- PtZrSn2S4Se4, isolated sheet, +0.75% uniaxial strain in its plane, at right angles to a shortest lattice vector: r2SCAN cell length a 7.378 Å, cell length b 13.02 Å, mean distance to the closest neighbouring atom 2.533 Å, vertical distance between the top and bottom atoms 3.284 Å, minimum first-shell distance around Se 2.526 Å, longest Se bond length in the first coordination shell 2.710 Å
- SnS, isolated sheet: PBE VBM depth below vacuum 4.63 eV
- MgRbCsSe2 (P-4m2, no. 115): PET-OMat-S+D3(BJ) (machine-learned potential) bulk modulus K 25 GPa
- K6CSe (P-6m2): PBEsol V/N 33.9 Å³/atom
- CdI2-type SnSe2: r²SCAN+rVV10 V/N 26.4 Å³/atom; vs measured: volume 25.74 Å³/atom (diffraction)
- β-Sn3N4, +1% uniaxial strain along [0001]: PBE V/N 17.5 Å³/atom
- Fe (I4/mmm, no. 139): LDA (remark: doubtful) V/N 9.6 Å³/atom; vs measured: Fe (Im-3m): volume 11.70 Å³/atom (8 K, diffraction)
- PbSi5C6 (P3m1, no. 156): GFN1-xTB (tight binding) V/N 12.2 Å³/atom
- B20 MnSi (P213), +1.6% uniaxial strain along [111], other dimensions held: PET-OMat-S (machine-learned potential) elastic strain energy 2.895 meV/atom, stress along the uniaxial loading direction (positive for tension) 4.951 GPa
- TiZrSe4 (I-4m2, no. 119), +3% uniaxial strain along [100]: PBEsol elastic strain energy 10.20 meV/atom, stress along the uniaxial loading direction (positive for tension) 4.549 GPa
- Cd2Rb2Cl3I3 (P-4m2, no. 115), on the lattice of Cs2Cd2Cl3I3: PBE me* 0.16 m₀
- CdMg2ZnTe4 (P-42m), +1% uniaxial strain along [100]: PBEsol elastic strain energy 0.231 meV/atom, stress along the uniaxial loading direction (positive for tension) 0.255 GPa
- Bi2RuAlO6 (Fm-3m): PBE D(E) averaged from about 0.2 eV below to about 0.2 eV above EF 0.424 states/eV per atom, spin polarization around the Fermi energy -28.78 %
- Al4CuIr (I422, no. 97): PBE ρλ along the c-axis 15.61 10⁻¹⁶ Ω m²
- In2AsSb (P3m1): PBE (remark: doubtful: it includes the strain energy of another functional's geometry) heat of formation -0.15 eV/atom
- ScInNAs (P3m1, no. 156): SCAN (remark: doubtful) me* 0.82 m₀
- SbNbCl8 (C2/m), at 2 GPa: LDA D(E) averaged from about 0.2 eV below to about 0.2 eV above EF 0.265 states/eV per atom
- NiLa2GeO6 (P4/mmm, no. 123): PET-OMat-S (machine-learned potential) min. optical phonon freq. at Γ (imag. as negative) 37.38 1/cm
- MnBaSb2 (I4/mmm, no. 139), -1.5% uniaxial strain along [110]: MACE-MPA-0 (machine-learned potential) elastic strain energy 1.179 meV/atom, stress along the uniaxial loading direction (positive for tension) -0.833 GPa
- Zr3HfO8 (Immm, no. 71), on the lattice of HfNb3O8: PBE calculated lowest direct bandgap 3.533 eV
- CuRbF3 (Pm-3m, no. 221): CHGNet 0.3.0 (machine-learned potential) V/N 14.1 Å³/atom
- Al4P3As (Amm2), -1.2% uniaxial strain along [010]: rSCAN calculated E_gap 1.63 eV
- HfNb4C5 (R-3m): MACE-MPA-0 (machine-learned potential) heat of formation -0.66 eV/atom
- Ag2CaNI (P4/mmm): PET-MAD-S 1.6 (machine-learned potential) heat of formation -0.33 eV/atom
- HfSTe, isolated sheet: r2SCAN (remark: doubtful) VBM depth below vacuum 5.72 eV
- Ge7C (P3m1, no. 156): PET-OMAD-S (machine-learned potential) heat of formation 0.32 eV/atom
- InYN2 (P4/mmm, no. 123): MACE-MPA-0 (machine-learned potential) (remark: without LO-TO splitting) top zone-centre optical mode 431 1/cm
- GaCaSiH (P3m1, no. 156): PBE crystallographic density Dx 3.291 g/cm3, cell length a 4.115 Å, lattice parameter c 4.780 Å, ⟨dNN⟩ (Si site, 3-fold coordination) 2.448 Å; vs measured: a = 4.091, c = 4.763 Å (diffraction)
- h-BN (P63/mmc), at 1.5 GPa: LDA calculated lowest direct bandgap 3.245 eV; vs measured: BN (hexagonal layered, P63/mmc): smallest direct gap 6.36 eV (film, 300 K, photocurrent excitation spectroscopy)
- VInTe4 (P2_1/m, no. 11), spins ferromagnetic: PBE+D3(BJ) V/N 26.8 Å³/atom
- Bi3Zn4Sb (P-6m2, no. 187): r2SCAN D(E) averaged from about 0.2 eV below to about 0.2 eV above EF 0.336 states/eV per atom
- MnCl2 (C2/m, no. 12), -2% biaxial strain in the (001) plane: HSE06 net magnetization 0.00 Bohr magnetons per atom